Calculated properties

compound; symmetry; case; theory; atomic volume [Å3/atom]; experiment
PbS (lead(II) sulfide); P2₁/m; under 3 GPa pressure; PBEsol; 26.2; PbS (Fm-3m) at ambient pressure: volume 26.06 Å³/atom (250 K, diffraction)